| Formula | Symmetry | Case | Method | Remark | Result | experiment |
|---|---|---|---|---|---|---|
| CoAgAl2 | P4/mmm, #123 | - | DFT-PBEsol | doubtful | highest spin moment of any atom 0.534 μ_B | - |
| TiNiAl2 | Fm-3m, #225 | - | DFT-r2SCAN | doubtful | lowest zone-centre optic mode frequency (negative when imaginary) 170.5 cm-1 | - |
| FeGa2Te4 | P-42m, #111 | (001) in-plane biaxial strain of +1% | DFT-r2SCAN | not the ground state | magnetic moment 0.57 μ_B/atom | - |
| Mg2PCl | P3m1, #156 | - | RPBE+D3 | - | volume 21.6 Å³/atom | - |
| Ge2Sb2S5 | Cm, #8 | - | DFT-HSE06 | - | calculated minimum vertical band gap 0.565 eV | - |
| W2CTa | R-3m | - | PET-OMAD-S (machine-learned potential) | - | enthalpy of formation 0.02 eV per atom | - |
| TiMoNi2Si2 | Pmc21 | - | SevenNet-0 (machine-learned potential) | - | enthalpy of formation -0.74 eV per atom | - |
| Ni3Fe | I4/mmm, #139 | (001) in-plane biaxial strain of -2.4% | DFT-PBEsol | - | volume 10.4 Å³/atom | unstrained Ni3Fe (Pm-3m): volume 11.14 Å³/atom (diffraction) |